DFT results

Within r²SCAN+D3(BJ), Sb₂OSeS (space group P1) (remark: doubtful: the cells may differ in a second way, such as a distortion that only some of them made, so their differences needn't come from the stated change) is found to have a volume per atom of 23 Å3/atom.
Within r²SCANh+SOC, Sn₂Ge₂SSe₃ (space group Pm) (under biaxial strain of +3% in the (001) plane, other dimensions fixed) is found to have a calculated energy band gap of 1.6 eV.
CdMgS₂ (space group Pmn2₁) (uniaxial [001] strain of -2.4%) was studied in CHGNet 0.3.0+D3(BJ) (machine-learned potential), where its volume per atom equals 24 Å3/atom.
CuAlSnSe₄ (space group I-4) (+1% equibiaxial strain in (001)) was studied in DFT (r2SCAN), where its wavenumber of the lowest-lying optical phonon at the Brillouin zone centre (negative if imaginary) equals 66.54 cm⁻¹.
NiZn2Al6 (space group P-62m) was studied in MACE-MPA-0 (machine-learned potential), where its bulk modulus B equals 77 GPa.
Al6GaN3As4 (space group R3m) was studied in DFT (r2SCAN), where its E_form equals -0.5 eV atom⁻¹.
Y2Ge2O7 (space group C2/m) was studied in AM05, where its calculated energy band gap equals 4.1 eV.
Within SevenNet-0 (machine-learned potential), Pd₄AuSn (space group C2/m) (uniaxial [001] strain of +1.5%) is found to have a volume per atom of 17 Å3/atom.
Bi₂P₂Te₄IBr₃ (space group Cm) was studied in B3PW91, where its calculated energy band gap equals 1.3 eV.
In₂Al₄P₃Sb₃ (space group P3m1) (-2% equibiaxial strain in (11-20)) was studied in MACE-MPA-0 (machine-learned potential), where its E_strain equals 7.314 meV atom⁻¹ and its average in-plane stress (σxx + σyy)/2 (tensile > 0) equals -2.227 GPa.
Y₂PdGe (space group Amm2) was studied in hybrid DFT (HSE06), where its wavenumber of the lowest-lying optical phonon at the Brillouin zone centre (negative if imaginary) equals 92.01 cm⁻¹.
Within DFT (PBEsol), TiGe (space group P213) is found to have a wavenumber of the lowest-lying optical phonon at the Brillouin zone centre (negative if imaginary) of 62.45 cm⁻¹.
Within SCAN+rVV10, PdPtAl₄ (space group P4/mmm) (remark: doubtful) is found to have a density of states within about 0.4 eV of the Fermi energy of 0.313 states/eV per atom.
SbSeCl (space group C2/m) (+2% equibiaxial strain in (100)) was studied in rVV10 (remark: without LO-TO splitting), where its highest Γ-point phonon frequency equals 207 cm⁻¹.
Be₂PbZnTe₄ (space group P3m1) was studied in SevenNet-0 (machine-learned potential), where its E_form equals -0.3 eV atom⁻¹.
HfTiRu₂ (space group Fm-3m) (under biaxial strain of +2.4% in the (001) plane, other dimensions fixed) was studied in hybrid DFT (HSE06) (remark: without LO-TO splitting), where its highest Γ-point phonon frequency equals 226 cm⁻¹.
In₄NSb₃ (space group Pmm2) was studied in DFT (r2SCAN), where its wavenumber of the lowest-lying optical phonon at the Brillouin zone centre (negative if imaginary) equals 36.04 cm⁻¹.
Within PBEsol+DMFT, Cu2MnGeS4 (space group I-4) is found to have a largest screened d-shell local moment in the paramagnetic phase of 4.735 μ_B and a largest instantaneous d-shell magnetic moment of 4.764 μ_B.
BaCu₂GeSe₄ (space group I222) (-1.5% equibiaxial strain in (001)) was studied in DFT (LDA), where its volume per atom equals 23 Å3/atom.
B1 GaP was studied in DFT (PBEsol), where its density of states within about 0.2 eV of the Fermi energy equals 0.531 states/eV per atom and its Fermi-surface average of vF equals 8.355 10⁵ m/s.
Eu₂FeH₆ (space group Fm-3m) was studied in DFT (PBEsol) (remark: without LO-TO splitting), where its highest Γ-point phonon frequency equals 1597 cm⁻¹.
Within DFT (r2SCAN), ScPtP (space group P-6m2) is found to have a ρ of 8.849 g cm⁻³, a ⟨dNN⟩ of 2.530 angstrom, a lattice constant a of 4.020 angstrom, a c lattice constant of 3.634 angstrom and a ⟨d⟩ from the Sc site to its 12 NNs of 2.948 angstrom.
YGeBi (space group Cmcm) was studied in SevenNet-l3i5 (machine-learned potential), where its wavenumber of the lowest-lying optical phonon at the Brillouin zone centre (negative if imaginary) equals 29.05 cm⁻¹.
Within PET-OMat-S (machine-learned potential), Ba2ZnGa (space group P4/mmm) is found to have a stiffness matrix element C44 of 17.65 GPa, a Poisson's ratio from the Hill-averaged bulk and shear moduli of 0.252, a polycrystalline longitudinal sound velocity of 2.919 km/s, a polycrystalline shear wave velocity of 1.680 km/s and a Debye temperature derived from elastic moduli of 169.9 K.
Within GFN1-xTB (tight binding), RuIr7 (space group Fm-3m) is found to have a volume per atom of 15 Å3/atom.
CrRh₂Sn (space group I4/mmm) (uniaxial [110] strain of +2%) was studied in HSE03, where its net spin moment equals 0.0 μB/atom.
Within WC, ZrTiNb₂Si₂ (space group P4mm) (remark: doubtful: it includes the strain energy of another functional's geometry) is found to have an E_form of -0.7 eV atom⁻¹.
When Li3As (Na3As type, P63/mmc) is measured, the density is 2.42 g/cm³. Within DFT (r2SCAN), Li3As (space group Fm-3m) is found to have a ρ of 2.832 g cm⁻³.
K₂Cd₂OSe₂ (space group C2/m) (+1.5% equibiaxial strain in (010)) was studied in r²SCAN+rVV10, where its E_strain equals 1.960 meV atom⁻¹ and its average in-plane stress (σxx + σyy)/2 (tensile > 0) equals 0.831 GPa.
When unstrained InN (zincblende, F-43m) is measured, the band gap is 0.61 eV (direct). InN (space group F-43m) (+2.4% uniaxial strain along [111]) was studied in hybrid DFT (HSE06), where its calculated Eg^dir equals 0.379 eV.
Measurements on unstrained MgGeO3 (Pbca) find an optical gap of 5.68 eV (polycrystal, 295 K, diffuse reflectance). Within mBJ, MgGeO₃ (space group R32) (keeping the MgSiO₃ lattice) is found to have a calculated Eg^dir of 6.167 eV.
LaAu₂ZnGa (space group F222) was studied in mBEEF, where its density of states within about 0.4 eV of the Fermi energy equals 0.569 states/eV per atom.